Simulation summary

crystal & symmetry & system & functional & remark & result & expt. \\
\hline
Hg3Zn2Te5 & R3m & - & SevenNet-0+D3(BJ) (machine-learned potential) & without LO-TO splitting & top zone-centre optical mode 167 cm-1 & - \\
CaMg₂AsSb & No. 156 & neutral Mg monovacancy (VMg) (4-fold site), relative to the pure elements, supercell of 45 atoms & HSE06 hybrid DFT & doubtful: it includes the strain energy of another functional's geometry & formation energy E_f 3.10 eV & - \\
Ba₂Au₄ZnGa₃ & No. 21 & Pb substituting for Ga (PbGa) (4-fold site), 1/9 substitution & r2SCAN meta-GGA & - & unit cell dimension a 6.689 Å; b-axis lattice constant 6.696 Å; unit-cell parameter c 10.38 Å; mean dopant–neighbour distance over the 4 closest atoms 2.881 Å; relative change in volume per atom 1.929 % & - \\
NbNiAl2 & P4/mmm & (110) surface, 4.0 Å film & r2SCAN+rVV10 & doubtful & average DOS within approximately ±0.2 eV of the Fermi level 0.426 states/eV per atom & - \\
Au3SnBi3 & R-3 & - & DFT (PBEsol) & - & ΔHf -0.02 eV atom⁻¹ & - \\
BaMgY₂O₅(100) & No. 71 & 7.5 Å slab & HSE12 & - & computed bandgap energy 3.98 eV & - \\
orthorhombic MnAl₆ & - & Sb substituting for Al (SbAl) (site 1 of 3), 1/24 substitution & optB86b-vdW & doubtful: it includes the strain energy of another functional's geometry & energy of substitution 1.02 eV & - \\
La3CBi & Pm-3m & - & HSE06 hybrid DFT & - & bulk modulus B0 65 GPa & - \\
FeRh₂Al₈(001) & No. 71 & 5.3 Å slab & HSE06 hybrid DFT & not the ground state; doubtful & spin polarization P close to the Fermi level -7.29 % & - \\
InGa₇P₂As₆ & No. 35 & neutral As monovacancy (VAs) (site 2 of 3), 32 atoms/cell & DFT (PBEsol) & doubtful & net μ_spin per cell 0.392 μ_B; max. atomic spin moment ms 0.036 μ_B & - \\
WTe2 & Pmn21 & sheet, 2 layers & rVV10 & - & WF 4.64 eV & WTe2 (Pmn21): work function 4.9 eV ((001) face, laser ARPES) \\
In4AlN2As3 & P1 & neutral N interstitial, 30-atom cell & r2SCAN meta-GGA & - & average DOS within approximately ±0.4 eV of the Fermi level 0.209 states/eV per atom & - \\
Co₃Si & No. 194 & Rh substituting for Co (RhCo), 1/18 substitution & r2SCAN+rVV10 & - & average DOS within approximately ±0.4 eV of the Fermi level 1.042 states/eV per atom & - \\
Nb₂Mo₂S₃Se₅ & No. 8 & As substituting for Se (AsSe) (site 1 of 5), 1/15 substitution & rev-vdW-DF2 & - & average DOS within approximately ±0.4 eV of the Fermi level 0.480 states/eV per atom & - \\
AgCoF4 & P2/m & Rh substituting for Co, 1 in 4 & HISS & - & computed energy gap between occupied and unoccupied states 2.254 eV; net μ_spin per cell 4 μ_B; max. atomic spin moment ms 3.298 μ_B & - \\
K₂MoO₃S & No. 2 & - & AM05 & - & computed largest energy gap near the Fermi level 2.978 eV; computed energy gap between occupied and unoccupied states 2.978 eV & - \\